{"compound": "magnesium cadmium sulfide (MgCd2S3)", "space_group": "Cmc21", "method": "r2SCAN", "bulk modulus [GPa]": 60}
{"compound": "samarium hafnium palladium antimonide (Sm8HfPd7Sb16)", "space_group": "I-4m2", "method": "r2SCAN", "bulk modulus [GPa]": 74}
{"compound": "intermetallic Cr3Rh5", "space_group": "Amm2", "method": "r2SCAN", "bulk modulus [GPa]": 208}
{"compound": "tantalum ruthenium boride (Ta3Ru5B2)", "space_group": "P4/mbm", "method": "PBEsol", "bulk modulus [GPa]": 309}
{"compound": "CrVO4-type FeVO4", "method": "r2SCAN+U", "bulk modulus [GPa]": 101, "lab value": "FeVO4 (P2/c): bulk modulus 174 GPa (high-pressure powder XRD)"}
{"compound": "zinc beryllium selenide (ZnBe2Se3)", "space_group": "Cc", "method": "r2SCAN", "bulk modulus [GPa]": 74}
{"compound": "ZnIn4P4S", "space_group": "R3m", "method": "r2SCAN", "bulk modulus [GPa]": 68}
{"compound": "LiAl7Ti8N16", "space_group": "P-1", "method": "r2SCAN", "bulk modulus [GPa]": 269}
{"compound": "barium thorium chloride (BaThCl6)", "space_group": "P-6", "method": "r2SCAN+rVV10", "bulk modulus [GPa]": 28}
{"compound": "double perovskite Ca2ScTaO6", "method": "r2SCAN", "bulk modulus [GPa]": 169}
{"compound": "AgCd2AlTe4", "space_group": "I-4", "method": "r2SCAN+rVV10", "bulk modulus [GPa]": 46}
{"compound": "Ca2FeIrO6", "space_group": "P21/c", "method": "r2SCAN", "bulk modulus [GPa]": 172}